Task: estimate the r2SCAN meta-GGA result for Ba-site Sr (Sr_Ba) in BaZnOS in Cmcm (1 in 8).
Answer: lattice constant a 3.940 Å, lattice constant b 12.85 Å, lattice constant c 6.096 Å, mean distance from the doped site to its 4 nearest neighbours 2.737 Å and change in volume per atom -1.220 %

Q: What does PBE0 give for S-site P (P_S) in InGaSSe in P-6m2 (1 in 8)?
A: The theoretical widest gap near the Fermi level is 1.072 eV and the theoretical gap between filled and empty levels is 0.000 eV.

Task: estimate the PW91 result for the (0001) surface of alpha-Al2O3 in R-3c (6.6 Å film).
Answer: theoretical smallest direct gap 4.887 eV
When bulk Al2O3 (sapphire, R-3c) is measured, the band gap is 9.0 eV (300 K).

Q: What does GGA-PBE give for BiCrO3 in R32?
A: The hole mass (harmonic mean over directions) is 0.770 m_e and the largest spin moment on one atom is 2.839 μB.
In experiments on BiCrO3 (monoclinic distorted perovskite, C2/c), the ordered moment is 2.55 μB (powder, for Cr, neutron diffraction).

Q: What does r2SCAN meta-GGA give for Zn5S4Se in Imm2?
A: The formation energy is -0.95 eV/atom.

Q: What does HSEsol give for layered LiCoO2 in R-3m?
A: The theoretical widest gap near the Fermi level is 4.060 eV and the theoretical gap between filled and empty levels is 4.060 eV.

Q: What does PBE+D3(BJ) give for a free-standing 2D crystal of ZrSnS4 in P2/m (3 layers)?
A: The ionization potential is 6.55 eV.

Q: What does GGA-PBE give for B-site C (C_B) (site 2 of 3) in hP12-WB2 (1 in 32)?
A: The density of states within about 0.4 eV of the Fermi level is 0.306 states/eV per atom.

Task: estimate the GGA-PBE result for a sheet of Pb2Pt2S3Se5.
Answer: formation energy -0.22 eV/atom

Task: estimate the GGA-PBEsol result for Al2AsSb in R3m.
Answer: lattice constant a 4.188 Å, lattice constant c 20.57 Å, density 3.995 g/cm³, mean distance to the nearest neighbour 2.518 Å and shortest distance between two atoms 2.466 Å

Task: estimate the PET-OMat-S (machine-learned potential) result for the (001) face of MoTe2 in Pa-3 (13.5 Å film) (remark: doubtful: the cells may differ in a second way, such as a distortion that only some of them made, so their differences needn't come from the stated change).
Answer: surface energy -0.41 J/m2

Q: What does GGA-PBE give for the (100) face of D022 VPt3 (5.8 Å film)?
A: The density of states within about 0.2 eV of the Fermi level is 1.166 states/eV per atom, the spin polarisation near the Fermi level is 48.37 % and the largest spin moment on one atom is 1.982 μB.